DFT results

titanium indium aluminum carbide (Ti<sub>4</sub>InAlC<sub>2</sub>) in P-6m2, hexagonal, neutral Ti-site vacancy (site 2 of 2), calculated in a cell of 32 atoms by PBE -> average outward relaxation of the first-neighbor shell around the defect 0.090 angstrom, maximum host-atom displacement 0.090 angstrom
SnGe2S3Se3 in P31m, sheet, 1 layer by HSE06@PBE -> computed electronic band gap 0.97 eV
rhenium tungsten sulfide (ReWS<sub>4</sub>) in Pm, monoclinic, nanosheet, 1 ML by PBE -> density of electronic states g(E) within roughly 0.2 eV on either side of the Fermi level 0.483 states/eV per atom
sodium cobalt aluminum oxide (Na<sub>2</sub>CoAlO<sub>4</sub>) in C2/m, monoclinic by r²SCAN (remark: doubtful: it includes the strain energy of another functional's geometry) -> formation enthalpy -2.16 eV atom⁻¹
magnesium zinc chloride (Mg<sub>2</sub>ZnCl<sub>6</sub>) in C2/m, monoclinic, nanosheet, 1 ML by PBE+D3(BJ) -> electron affinity χ 3.07 eV
Li<sub>2</sub>GeO<sub>3</sub> in Cmc2<sub>1</sub>, orthorhombic, (100) surface plane, 14.4 Å thick film by HSE06@PBE -> computed minimum direct energy gap 5.592 eV [measured: bulk Li2GeO3 (Cmc21): optical gap 6.0 eV]
gallium aluminum phosphide (Ga<sub>2</sub>AlP<sub>3</sub>) in Imm2, orthorhombic, (100) surface plane, 7.7 Å thick film by PBE -> valence band maximum below the vacuum level 5.40 eV
Pb<sub>4</sub>SSe<sub>3</sub> in P4/mmm, tetragonal, (110) surface plane, 12.1 Å thick film by PBEsol -> γ<sub>surf</sub> 0.23 J m-2
face-centered cubic Ni, (110) surface plane, 3.7 Å thick film by EAM (force field) -> γ<sub>surf</sub> 1.72 J m-2 [measured: Ni (Fm-3m): mean surface energy 2.28 J/m² (crystal-vapor)]
VSeO<sub>4</sub> in P2<sub>1</sub>/c, monoclinic, neutral O-site vacancy (next to 1 Se and 2 V), calculated in a cell of 48 atoms by HSEsol -> computed largest eigenvalue gap in the neighborhood of the Fermi level 1.964 eV, computed energy gap between occupied and unoccupied states 1.964 eV, total spin moment per cell 8 μB, maximum local spin moment 0.725 μB
beta-Si<sub>3</sub>N<sub>4</sub>, neutral N-site vacancy (site 1 of 2), calculated in a cell of 28 atoms by PBEsol -> average outward relaxation of the first-neighbor shell around the defect -0.110 angstrom, maximum host-atom displacement 0.219 angstrom
beta-Ge<sub>3</sub>N<sub>4</sub> in P6<sub>3</sub>/m, hexagonal, (0001) surface plane, 4.7 Å thick film by HSE06@PBE -> computed electronic band gap 1.25 eV
Ga<sub>3</sub>Al<sub>3</sub>As<sub>2</sub>P<sub>4</sub> in Cm, monoclinic by PBEsol -> average nearest-neighbor distance around As (CN = 4) 2.431 angstrom, average nearest-neighbor distance around P (CN = 4) 2.375 angstrom
Bi<sub>2</sub>Te<sub>2</sub>Se in R-3m, rhombohedral by rev-vdW-DF2 (remark: doubtful: it includes the strain energy of another functional's geometry) -> formation enthalpy -0.29 eV atom⁻¹ [measured: formation enthalpy -112 kJ/mol, or -0.232 eV/atom]
Hf-Pt-Cd compound Hf<sub>4</sub>PtCd in C2/m, monoclinic, (100) surface plane, 11.5 Å thick film by PBE -> density of electronic states g(E) within roughly 0.2 eV on either side of the Fermi level 1.239 states/eV per atom
lithium silver chloride (LiAgCl<sub>2</sub>) in R3m, rhombohedral, (11-20) surface plane, 8.0 Å thick film by vdW-DF-cx -> electron affinity χ 3.78 eV
AlIn2F9 in P-3m1 by PBEsol (remark: doubtful: the cell and its end members may not have kept one structure) -> ΔE<sub>mix</sub> vs. Pm-3m AlF<sub>3</sub> and Pm-3m InF<sub>3</sub> 11.78 meV/atom
Ag2Cu3Al5 in C2/m by PBEsol -> formation enthalpy -0.15 eV atom⁻¹
rocksalt KF, (001) surface plane, 13.6 Å thick film by PBE -> γ<sub>surf</sub> 0.18 J m-2
hafnium titanium nitride (HfTiN) in Cmmm, orthorhombic, Na-on-Hf substitution, 1 of 8 replaced by PBEsol -> density of electronic states g(E) within roughly 0.4 eV on either side of the Fermi level 0.518 states/eV per atom
Ni-Ag-Al compound NiAg<sub>2</sub>Al<sub>3</sub> in P4/mmm, tetragonal by WC -> density of electronic states g(E) within roughly 0.4 eV on either side of the Fermi level 0.280 states/eV per atom
aluminum gallium phosphide (Al<sub>3</sub>GaP<sub>4</sub>) in P-43m, cubic by MACE-MPA-0 (machine-learned potential) -> average volume per atom 20.8 Å³ per atom
clinopyroxene MgGeO<sub>3</sub> in C2/c, monoclinic, Li-on-Mg substitution (site 1 of 2), 25% Li doping by revPBE+D3 -> computed largest eigenvalue gap in the neighborhood of the Fermi level 2.463 eV, computed energy gap between occupied and unoccupied states 0.321 eV [measured: undoped MgGeO3 (Pbca): optical gap 5.68 eV (polycrystal, 295 K, diffuse reflectance)]
indium gallium aluminum arsenide (InGa<sub>3</sub>AlAs<sub>5</sub>) in Cm, monoclinic by PBE -> lattice parameter along the a axis 7.140 angstrom, unit cell dimension b 4.124 angstrom, unit-cell edge length c 17.04 angstrom
GaAl2F9 in Cmmm by HSE06@PBE -> computed largest eigenvalue gap in the neighborhood of the Fermi level 8.515 eV, computed energy gap between occupied and unoccupied states 8.515 eV
orthorhombic CsPbBr3 in Pnma by HSE06@PBE -> computed minimum direct energy gap 3.826 eV
zincblende SiGe in F-43m, cubic by GFN1-xTB (tight binding) -> average volume per atom 23.1 Å³ per atom
GeSi<sub>2</sub>N<sub>4</sub> in Pm, monoclinic, neutral Ge-site vacancy (site 2 of 2), calculated in a cell of 28 atoms by PBE -> average outward relaxation of the first-neighbor shell around the defect 0.039 angstrom, maximum host-atom displacement 0.091 angstrom
stishovite (SiO<sub>2</sub>), (001) surface plane, 5.4 Å thick film by HSE06@PBE -> valence band maximum below the vacuum level 9.33 eV [measured: SiO2 (amorphous): ionisation energy 9.4 eV]
chalcopyrite InAgS<sub>2</sub>, (110) surface plane, 8.4 Å thick film by PBE -> valence band maximum below the vacuum level 5.84 eV
nickel chromium oxide (NiCr<sub>2</sub>O<sub>4</sub>) in Fd-3m, cubic, neutral O interstitial, 28 atoms per supercell, pure elements as reference by r²SCAN (remark: doubtful: the cells may differ in a second way, such as a distortion that only some of them made, so their differences needn't come from the stated change) -> defect formation enthalpy ΔH<sub>f</sub> -0.08 eV
Ga<sub>3</sub>In<sub>3</sub>PAs<sub>5</sub> in P3m1, trigonal by HSE03 -> computed largest eigenvalue gap in the neighborhood of the Fermi level 0.271 eV, computed energy gap between occupied and unoccupied states 0.271 eV